{"formula": "dibismuth tritelluride (Bi2Te3)", "sg": "C2, #5", "xc": "r²SCAN+rVV10", "V/N [Å³/atom]": 36.0, "expt.": "Bi2Te3 (R-3m): volume 33.87 Å³/atom (diffraction)"}